| compound | symmetry | system | method | remark | result | experiment |
|---|---|---|---|---|---|---|
| ordered Na1.5Li0.5ZnS2 | Imm2 | at 5 gigapascals | GLLB-SC | - | effective mass of electrons 0.32 m_e | - |
| Al4 C2 Ge1 | R3m | at 2 gigapascals | DFT-PBE | - | volume change -2.028 % | - |
| I1 Mn2 P1 | P3m1 | - | rVV10 | - | E_f -0.10 eV/atom | - |
| molybdenum monophosphide | P-6m2 | - | MACE-MPA-0 (machine-learned potential) | - | V/N 14.2 A^3/atom | volume = 14.35 Å³/atom (diffraction) |
| Al1 B3 In2 N6 | P-6 | - | HSEsol | - | theoretical minimum direct energy gap 3.130 eV | - |
| Nb1 Pb2 Sb1 Te6 | P-3m1 | - | vdW-DF-cx | doubtful: it includes the strain energy of another functional's geometry | E_f 0.04 eV/atom | - |
| S6 Sn2 Ta1 | P-3m1 | - | rev-vdW-DF2 | - | V/N 21.7 A^3/atom | - |
| Ba2 O6 Pb1 Zr1 | P4/mmm | - | HSEsol | - | theoretical energy gap 1.39 eV | - |
| InGaAlP3 | P3m1 | - | DFT-PBE | - | harmonic average of the effective mass of holes over crystal directions 0.231 m_e; modulus of rigidity (Hill average) 41.53 GPa; polycrystalline Young's modulus (Hill) 104.4 GPa; c11 132.3 GPa; c12 42.97 GPa | - |
| Al1 C2 Ti1 V2 | P6_3/mmc | - | DFT-PBE | - | net spin moment 0.00 Bohr magnetons per atom | - |
| InF3 | Pm-3m | - | HSEsol | - | theoretical energy gap 5.75 eV | InF3 (R-3c): band gap = 8.2 eV |
| Ag2 Mo5 | Fmmm | - | EAM (force field) | - | bulk modulus K 188 GPa | - |
| Li4 O5 Te1 | P-1 | under biaxial strain of -1.5% in the (010) plane | DFT-PBEsol | - | unit cell dimension a 5.034 angstrom; cell parameter along the b axis 5.206 angstrom; c lattice constant 7.650 angstrom; density ρ 4.347 g/cm3; ⟨dNN⟩ 1.961 angstrom; shortest Li–neighbor distance in the first coordination shell 1.994 angstrom | Li4 O5 Te1 (P-1): a = 5.175, b = 7.749, c = 5.098 Å (diffraction, on the paper's own axes) |
| sodium gadolinium sulfide | R-3m | - | DFT-PBE | - | net spin moment 1.75 Bohr magnetons per atom | saturation moment per atom = 1.8 μB (powder, 0.5 K, SQUID magnetometry) |
| ordered TlGaSe1.5Te0.25S0.25 | Amm2 | - | DFT-HSE06 | - | theoretical minimum direct energy gap 1.165 eV | - |
| Hg6 S2 Se3 Te1 | P2 | - | PET-OMat-S (machine-learned potential) | - | V/N 28.6 A^3/atom | - |
| ScMn2OsB4 | Cmcm | - | DFT-PBE | - | largest local magnetic moment (spin contribution) 0.000 μB | - |
| Ag3 Co3 Fe2 | P4mm | - | LAK | - | electronic DOS in a window of about ±0.2 eV centered on the Fermi energy 0.599 states/eV per atom; largest local magnetic moment (spin contribution) 3.212 μB | - |
| AlRe3 | Fm-3m | - | DFT-PBEsol | - | E_f 0.01 eV/atom | - |
| N3 Nb2 Ta1 | Pmn2_1 | - | DFT-PBE | - | electronic DOS in a window of about ±0.4 eV centered on the Fermi energy 0.104 states/eV per atom | - |
| iron platinum | Pm-3m | - | DFT-PBEsol | not the ground state | average band velocity magnitude at EF 3.081 10⁵ m/s; spin polarization around the Fermi energy -82.32 %; largest local magnetic moment (spin contribution) 2.961 μB | FePt (chemically ordered): ordered moment = 2.8 μB (for Fe, neutron diffraction) |
| Br1 N1 Nb1 | P3m1 | - | PBE+D3(BJ) | - | E_f -0.74 eV/atom | - |
| LiYAuP2 | Pmmm | - | DFT-PBEsol | - | electronic DOS in a window of about ±0.2 eV centered on the Fermi energy 0.433 states/eV per atom | - |
| Al2 Cu1 | P-3m1 | under biaxial strain of +1.2% in the (0001) plane | DFT-PBEsol | - | electronic DOS in a window of about ±0.2 eV centered on the Fermi energy 0.241 states/eV per atom; average band velocity magnitude at EF 10.14 10⁵ m/s | - |